formula  space group  case  measured  functional  remark  result
trigonal TiPt₂S₂Se₄  P3m1  at 1 GPa  -  r²SCAN+D3(BJ)  -  change in volume -2.847 %
niobium disulfide  -  two-dimensional structure, +2% uniaxial strain in its plane, at right angles to a shortest lattice vector, other dimensions held  -  MS2  -  density of states within about 0.2 eV of the Fermi level 0.651 states/eV per atom
tetragonal MgRuO₄  I4₁/a  -  -  HSE06  -  net magnetic moment 0.33 μB/atom
SrVF6  R-3m  -  -  HSE06  -  largest spin moment on one atom 0.957 μB
monoclinic nickel tungstate  -  at 8 GPa  NiWO4 (P2/c): ordered moment = 2.25 μB (for Ni, by neutron diffraction, on a single crystal)  mBJ  -  largest spin moment on one atom 1.773 μB
tetragonal LaBi₂O₄Cl  P4/mmm  -  -  PBEsol  -  hole mass (harmonic mean over directions) 0.990 m_e; median energy of the optical transitions 6.018 eV
rhombohedral selenium  R3̄m  -  Se (P21/c): volume = 29.25 Å³/atom (150 K, diffraction)  vdW-DF-C09  -  volume 23.4 Å³/atom
tetragonal CrPd₅Cu₂  I4/mmm  -  -  LDA  not the ground state  net magnetic moment 0.35 μB/atom
tetragonal Ag₆SnSO₈  I4₁/amd  +2% biaxial strain in the (110) plane  -  r2SCAN  -  strain normal to the (110) plane -2.334 %
tetragonal BaSrCo₂O₆  P4/mmm  started as P4/m  -  r2SCAN  -  formation energy -1.93 eV/atom
tetragonal BaRuAs  P4/nmm  -  -  rVV10  without LO-TO splitting  highest zone-center phonon frequency 244 cm-1
trigonal PS₂  P3̄m1  on the lattice of AsS2  -  SCAN+rVV10  -  calculated band gap 0.00 eV